Simulation summary

crystal	symmetry	case	method	remark	result	expt.
cubic HfO2	-	-	WC	-	calculated smallest direct gap 3.737 eV	HfO2 (phase not stated): smallest direct gap = 5.9 eV
NbSiC2	No. 186	-	PET-OMAD-S (machine-learned potential)	-	shear modulus (Hill average) 77.12 GPa; Young's modulus (Hill average) 204.4 GPa; elastic constant C11 324.2 GPa; elastic constant C12 107.6 GPa; elastic constant C13 136.8 GPa; elastic constant C33 350.5 GPa	-
Cd2SSe	No. 115	[100] axis strained uniaxially by +2%	PBE	-	volume 28.1 Å³ per atom	-
cubic BaSnO3	Pm-3m	-	r2SCAN	-	shear modulus (Hill average) 102.3 GPa; Young's modulus (Hill average) 252.4 GPa; elastic constant C11 291.7 GPa; elastic constant C12 90.47 GPa; elastic constant C44 103.5 GPa	shear modulus = 99.9 GPa (cubic, ceramic), Young's modulus = 244 GPa (cubic, ceramic)
Sr2HfO4	I4/mmm	at 6 GPa	r2SCAN+rVV10	-	volume 14.5 Å³ per atom	-
HgCd2S2Se	No. 8	-	LDA	-	lattice constant a 13.73 Å; lattice constant b 4.146 Å; lattice constant c 5.849 Å; density 6.266 g/cm³; mean distance to the nearest neighbour 2.513 Å; β of the conventional cell 115.2 °	-
RuBiO3	No. 160	-	PBE	-	density 8.848 g/cm³; mean distance to the nearest neighbour 2.067 Å; lattice constant a 5.781 Å; lattice constant c 6.964 Å; mean distance from the Ru site to its 6 nearest neighbours 2.052 Å	-
AlInCu2O4	No. 164	in the unit cell of Cu2GaAlO4	GW (G₀W₀@PBE)	-	calculated band gap 1.85 eV	-
Cr3Fe3Ga2	Amm2	-	SevenNet-l3i5 (machine-learned potential)	doubtful: it relaxed to a cell whose proportions differ from the given one's by over 8%	lowest optical phonon at the zone centre (negative if imaginary) 68.37 cm⁻¹	-
GeS	-	2D slab	PBE0@PBE	-	ionization energy 5.90 eV	-
Al3Ga3Zr2	No. 119	biaxial ε∥ = +1.6%, (001) plane	PBEsol	-	volume 17.2 Å³ per atom	-
FeRbPBr	No. 9	[001] axis strained uniaxially by +2%	LDA	doubtful	density of states within about 0.2 eV of the Fermi level 0.651 states/eV per atom	-
SnGeSi2O8	No. 35	-	LDA	-	calculated band gap 1.89 eV	-
geikielite (MgTiO3)	R-3	-	PBE	-	calculated smallest direct gap 3.659 eV	band gap = 3.7 eV (298 K)
AlSb	No. 216	-	PBE+D3	-	volume 29.6 Å³ per atom	volume = 28.86 Å³/atom (diffraction)
CaF2-type CoSi2	-	-	LDA	-	volume 12.3 Å³ per atom	volume = 12.87 Å³/atom (diffraction)
wurtzite GaP	No. 186	biaxial ε∥ = +1.5%, (11-20) plane	PET-MAD-S 1.6 (machine-learned potential)	without LO-TO splitting	highest zone-center phonon 351 cm⁻¹	unstrained GaP (F-43m): highest zone-centre phonon = 364.2 cm⁻¹ (far-infrared ellipsometry)
SnInNi2	No. 225	biaxial ε∥ = +2%, (001) plane	SCAN	-	calculated band gap 0.00 eV	-
ZnHgSSe	No. 160	-	PBEsol	-	calculated band gap 0.18 eV	-
Al4SbAs3	No. 156	-	PBEsol	-	electron effective mass 0.14 electron masses	-
TiZrBa2O6	No. 25	-	PBE	-	formation energy -3.19 eV per atom	-
Ga3PAs2	P3m1	+2.25% shear strain between [1-100] and [0001]	GLLB-SC	-	calculated band gap 1.44 eV	-
TiLi8GeO8	No. 38	-	r2SCAN	doubtful	hole mass (harmonic mean over directions) 2.379 m_e	-
ST12 C	-	-	Tersoff (force field)	-	shear modulus (Hill average) 233.7 GPa; Young's modulus (Hill average) 538.8 GPa; energy relative to the P63/mmc structure 1413 meV/atom; Poisson's ratio (Hill average) 0.153; Vickers hardness (empirical estimate) 35.29 GPa; longitudinal speed of sound in a polycrystal 12.89 km/s	C (Fd-3m): shear modulus = 534 GPa; C (diamond, Fd-3m): Young's modulus = 1180 GPa (polycrystal, CVD), Poisson's ratio = 0.068 (treated as isotropic solid), Knoop hardness = 7000 kgf/mm² (natural), longitudinal speed of sound = 18.2 km/s (natural diamond)
gamma-InSe	R3m	-	LDA	-	volume 28.2 Å³ per atom	-
Al2NP	No. 26	-	PBE+D4	-	longitudinal speed of sound in a polycrystal 8.793 km/s; transverse speed of sound in a polycrystal 4.909 km/s; elastic Debye temperature 665.4 K	-
Si2GeSn	No. 156	[11-20] axis strained by +3%, remaining dimensions unchanged	PET-OMat-S (machine-learned potential)	-	energy relative to the unstrained cell 7.084 meV/atom; uniaxial stress, positive in tension 3.024 GPa	-
B4 MgO	-	biaxial ε∥ = +1%, (10-10) plane	PBE	-	volume 12.3 Å³ per atom	unstrained MgO (Fm-3m): volume = 9.31 Å³/atom (296 K, diffraction)
TiLaNSe2	No. 24	-	MACE-MPA-0 (machine-learned potential)	-	lowest optical phonon at the zone centre (negative if imaginary) 44.76 cm⁻¹	-
ZrTiS3Se	P3m1	+1.8% shear strain between [1-100] and [0001]	vdW-DF-C09	-	calculated band gap 0.00 eV	-
AlBiO3	No. 25	-	MACE-MPA-0 (machine-learned potential)	-	volume 12.9 Å³ per atom	-
In9ScLa2	No. 164	biaxial ε∥ = +3%, (0001) plane	PBEsol	-	density of states within about 0.4 eV of the Fermi level 0.513 states/eV per atom; mean in-plane stress, positive in tension 2.667 GPa	-